Crystal; Space group; Case; measured; Method; Remark; Result
Ag2SnSe3; Cmc21; -; Ag2SnSe3 (phase not stated): band gap = 0.81 eV (293 K, photoelectric measurements); HLE17; -; calculated band gap E_g 0.46 eV
AlTi5; Cmmm; +1.6% biaxial strain in the (001) plane; -; r2SCAN; -; "distance from Ti to its farthest first-shell neighbor 2.954 Å; out-of-plane strain ε_⊥ for the (001) orientation -1.923 %"
ordered Ni2Si0.5Ge0.5; Pmn21; -; -; r2SCAN; -; bulk modulus K 195 GPa
Co5FeGa2; I4/mmm; +2% uniaxial strain along [100]; -; LDA (VWN); -; magnetic moment 1.10 Bohr magnetons per atom
BaHgSi; P63/mmc; -; -; MACE-MPA-0 (machine-learned potential); without LO-TO splitting; highest Γ-point phonon frequency 203 cm^-1
TiNiAl4; P-1; -; -; PBEsol; -; formation energy -0.34 eV/atom
GaLu2Si2; Immm; -; -; r2SCAN; -; electronic density of states near the Fermi level (within about 0.2 eV) 0.384 states/eV per atom
K4P2Pt; R-3m; -; -; r2SCAN-L; doubtful: it includes the strain energy of another functional's geometry; formation energy -0.47 eV/atom
Ni2Pd2Si; Cmmm; -; -; PBEsol; -; calculated band gap E_g 0.00 eV
AsGaIn4Sb4; R3m; +1% uniaxial strain along [0001]; -; OFR2; -; electronic density of states near the Fermi level (within about 0.2 eV) 0.067 states/eV per atom
Se7Y2Zr2; C2/m; -; -; optB88-vdW; -; calculated band gap E_g 1.24 eV
Cu2HgAl2S5; P1; Cm order with 68% unlike pairs; -; vdW-DF3-opt2; -; calculated band gap E_g 0.48 eV
CoF6Ga; R-3; at 10 GPa; -; r2SCAN; -; magnetic moment 0.50 Bohr magnetons per atom
BSe; R-3m; at 3 GPa; -; TASK; -; hole conductivity effective mass (directional harmonic mean) 0.449 m₀
pyrite-type P2Si; Pa-3; -; volume = 15.28 Å³/atom (diffraction); rSCAN; -; average volume per atom 15.6 Å^3/atom
C18H16O2; P21/c; -; -; r2SCAN+D3(BJ); -; formation energy -0.15 eV/atom
CoCu3Ni4; P2/m; +2% biaxial strain in the (001) plane; -; HSE06; -; "electronic density of states near the Fermi level (within about 0.2 eV) 0.280 states/eV per atom; spin polarization near E_F -19.51 %; highest spin magnetic moment among all atomic sites 2.252 μB"
Au3BiIn; P3m1; +2% biaxial strain in the (0001) plane; -; PBEsol; -; average volume per atom 22.8 Å^3/atom
Mg2O6PbZr; R3; +2% biaxial strain in the (0001) plane; -; MACE-MPA-0+D3(BJ) (machine-learned potential); -; "strain energy per atom 8.535 meV atom⁻¹; average of the two in-plane principal stresses (tension taken as positive) 5.595 GPa"
YRu4Si6; I-42m; -; -; WC; -; electronic density of states near the Fermi level (within about 0.4 eV) 0.376 states/eV per atom
C3H12AlN; R3m; -; -; r2SCAN; -; effective mass of electrons 1.63 m₀
Ga2SeS; R3m; +1% biaxial strain in the (0001) plane; -; r2SCAN+D3(BJ); -; "cell parameter a 3.704 Å; c-axis length 23.50 Å; ρ_calc 4.469 g cm⁻³; nearest-neighbor distance averaged over all atoms 2.401 Å; smallest first-neighbour distance of sulfur 2.367 Å; distance from S to its farthest first-shell neighbor 2.367 Å"
CoNi2Ru; Pmm2; Pmm2 order; -; PBEsol; -; average volume per atom 11.2 Å^3/atom
Au3CuIn3Ni3; P3m1; -; -; PBEsol; -; electronic density of states near the Fermi level (within about 0.2 eV) 0.468 states/eV per atom